Simulation summary

Task: estimate the hybrid DFT (HSE06) result for CaNdAlO4 [P4/nmm] (remark: 4f moments left out).
Answer: net spin moment 0.00 μB per atom

Q: What does revTPSS give for Mn5Si3-type Y₅Si₃?
A: The cell volume per atom is 24.3 Å3/atom.

Task: estimate the r2SCAN+rVV10 result for a (131)-oriented SnAg₂Ca₆Te₃ surface [C2/m].
Answer: surface energy γ 0.48 J/m²

In experiments on Al2O3 (corundum, R-3c), the shear modulus is 162 GPa. In experiments on Al2O3 (phase not stated), the Young's modulus is 400 GPa (platelets).
Q: What does DFT (r2SCAN) give for alumina (Al₂O₃) [P2₁/c]?
A: The shear modulus μ is 120 GPa and the E-modulus is 301 GPa.

Task: estimate the DFT (r2SCAN) result for Al₂SbO₅F [Pnma].
Answer: shear modulus μ 119 GPa and E-modulus 297 GPa

Q: What does HSE06+D3 give for Al₇TlP₈S₃₂ [P2]?
A: The cell volume per atom is 21.4 Å3/atom.

Task: estimate the DFT (r2SCAN) result for Al₂MgSiO₆ [Cmcm].
Answer: density 3.60 g/cm^3, energy relative to competing phases 8 meV atom⁻¹ and cohesive energy 6.24 eV per atom

Task: estimate the DFT (PBEsol) result for Fe₃Mn₂Sb₄ [P4₂/m].
Answer: density 8.01 g/cm^3, energy relative to competing phases 101 meV atom⁻¹ and density of states at the Fermi level 0.63 per eV per atom

Task: estimate the DFT (r2SCAN) result for HgCa₃Ba₈Se₄O₂₄ [Pm3̄m].
Answer: net spin moment 0.00 μB per atom

Q: What does DFT (r2SCAN) give for Ti15O14N7 [R3]?
A: The cell volume per atom is 11.3 Å3/atom.

Task: estimate the DFT (r2SCAN) result for Ni3CoTe8 [R-3].
Answer: formation energy from the elements -0.15 eV per atom

Task: estimate the PET-OMat corrected by r2SCAN+U, by classical dynamics result for rhombohedral BaCeO3 [R-3c] (element: O, temperature: 1200, vacancies: 2).
Answer: log10 of the O tracer diffusion coefficient (or its upper bound) at 1200 K with 2% O vacancies, from MD with a DFT-corrected potential -6.43 cm²/s, log σ_ion (or upper bound) for O at T = 1200 K and 2% O-site vacancy concentration -1.00 log₁₀ of S/cm and Ea for O diffusion (2% O-site vacancies, DFT-corrected MLIP-MD) 0.47 eV

Measurements on RbReO4 (I41/a) find a formation enthalpy of -1103 kJ/mol (evaluated thermochemical data).
Task: estimate the DFT (r2SCAN) result for scheelite-type rubidium perrhenate.
Answer: formation energy from the elements -2.05 eV per atom

Q: What does hybrid DFT (HSE06) give for Rb2GaAlF6 [Fm-3m]?
A: The theoretical energy gap is 5.90 eV.

Q: What does hybrid DFT (HSE06) give for PbRa₂O₄ [I4/mmm]?
A: The theoretical energy gap is 2.30 eV.

Task: estimate the DFT (r2SCAN) result for a (111)-oriented Al₇Pd₁₆Hf₆ surface [Fm3̄m].
Answer: surface energy γ 1.80 J/m²

Q: What does DFT (r2SCAN) give for a neutral C vacancy in ZrNb2C2 [Immm] (C-rich)?
A: The formation energy is 2.68 eV.

Q: What does hybrid DFT (HSE06) give for germanium disulfide (GeS₂) [P2₁/m]?
A: The theoretical minimum direct band gap is 0.73 eV.

Q: What does DFT (r2SCAN) give for a (101̄1)-oriented Zn₈Au₇Ag₁₂Rh surface [R3m]?
A: The surface energy γ is 1.01 J/m².

Q: What does r2SCAN+rVV10 give for Al₅BeMg₉Cu₅Te₂₀ [I4̄]?
A: The formation energy from the elements is -0.66 eV per atom.

Task: estimate the r2SCAN+rVV10 result for a (101̄0)-oriented ArHgXe₃₄ surface [P6̄m2].
Answer: surface energy γ 0.07 J/m²

Q: What does DFT (r2SCAN) give for the (010) surface of SrBeGeO4 [Cc]?
A: The surface energy γ is 1.28 J/m².

Task: estimate the DFT (r2SCAN) result for Al₄ZnMgO₈ [R3m].
Answer: formation energy from the elements -3.03 eV per atom

Q: What does DFT (r2SCAN) give for CaLu2HfSe6 [C2/m]?
A: The cell volume per atom is 27.7 Å3/atom.

Task: estimate the DFT (r2SCAN) result for a (101̄3)-oriented BeNdB₂ON₃ surface [P31c].
Answer: surface energy γ 1.60 J/m²

Task: estimate the hybrid DFT (HSE06) result for TaTi₄CrO₁₂ [Cmmm].
Answer: net spin moment 0.00 μB per atom

Q: What does r2SCAN+rVV10 give for HfGe₁₁S₂₄ [P2]?
A: The shear modulus μ is 15 GPa and the E-modulus is 37 GPa.

Q: What does r2SCAN+rVV10 give for In₂SrSe₂ [R3̄m]?
A: The shear modulus μ is 22 GPa and the E-modulus is 56 GPa.

Q: What does hybrid DFT (HSE06) give for Zn₃TeS₂ [Cc]?
A: The theoretical minimum direct band gap is 2.50 eV, the theoretical E_gap with SO coupling is 2.39 eV, the density is 4.74 g/cm^3 and the energy relative to competing phases is 41 meV atom⁻¹.

Q: What does r2SCAN+rVV10 give for Sc₆PtCl₁₀ [P1̄]?
A: The cell volume per atom is 23.4 Å3/atom.

Q: What does HSEsol give for TiCa₄N₄ [P1̄]?
A: The formation energy from the elements is -1.28 eV per atom.

Q: What does r2SCAN+rVV10 give for WSc₆O₁₂ [R3̄]?
A: The shear modulus μ is 84 GPa and the E-modulus is 220 GPa.